Computed values

crystal & space group & system & method & remark & result & experiment \\
\hline
Cu$_7$In & Fm-3m & - & PET-MAD-S 1.6 (machine-learned potential) & - & Hill shear modulus 53.60 GPa; Young's modulus (Voigt–Reuss–Hill average) 140.5 GPa; elastic stiffness c11 159.2 GPa; elastic stiffness c12 105.7 GPa; elastic stiffness c44 85.16 GPa; isotropic Poisson ratio (VRH) 0.310 & - \\
Ga$_2$Al$_4$P$_3$Bi$_3$ & P-4m2 & at the lattice parameters of Ga$_2$Al$_4$P$_3$Sb$_3$ & HSE & - & calculated smallest valence-to-conduction band gap at the same k-point 0.658 eV & - \\
InAl$_2$N$_3$ & P-3m1 & +3% axial strain along [1-100] at fixed cross-section & HSE & - & calculated smallest valence-to-conduction band gap at the same k-point 3.821 eV & - \\
Nb2RuAg & P4/mmm & on the lattice of Nb2RuNi & HISS & - & calculated band gap 0.00 eV & - \\
NaSr$_2$LaSe$_4$ & P2/m & - & r²SCAN & without LO-TO splitting & top zone-centre optical mode 179 cm⁻¹ & - \\
CaF$_2$ & Fm-3m & under uniaxial strain of -0.75% in the [110] direction & r²SCAN & without LO-TO splitting & top zone-centre optical mode 331 cm⁻¹ & unstrained CaF2 (fluorite, Fm-3m): highest zone-centre phonon = 320 cm⁻¹ (Raman spectroscopy) \\
Hf$_4$AuC$_2$As & P-6m2 & - & HSE & - & volume 16.1 A^3/atom & - \\
LiBiF6 & P312 & - & MVS & doubtful & hole eff. mass (directional harmonic avg.) 4.416 mₑ & - \\
TiRuCu2 & P4/mmm & - & GGA-PBEsol & - & Debye temperature Θ$_D$ from the average sound velocity 441.3 K & - \\
TaCo2Ni & P4/mmm & on the lattice of TaRh2Ni & r²SCAN & without LO-TO splitting & top zone-centre optical mode 197 cm⁻¹ & - \\
AlPGeS & P3m1 & on the lattice of AlPSiS & vdW-DF3-opt1 & without LO-TO splitting & top zone-centre optical mode 452 cm⁻¹ & - \\
CoIrNi$_4$Cu$_2$ & I4/mmm & - & HISS & doubtful: it relaxed to a cell whose proportions differ from the given one's by over 8% & net magnetic moment μ 0.88 μB per atom & - \\
MoCu3 & Pmmn & - & SevenNet-0 (machine-learned potential) & - & formation energy per atom 0.20 eV per atom & - \\
HfSn$_2$SSe$_5$ & P3m1 & - & r2SCAN+rVV10 & - & volume 25.4 A^3/atom & - \\
Pt$_2$Cu$_5$Ni & I4/mmm & - & EAM (force field) & - & min. optical phonon freq. at Γ (imag. as negative) 64.71 cm⁻¹ & - \\
BiFeO3 & Pm & - & TM & not the ground state & volume 13.4 A^3/atom & BiFeO3 (R3c): volume = 12.36 Å³/atom (296 K, diffraction) \\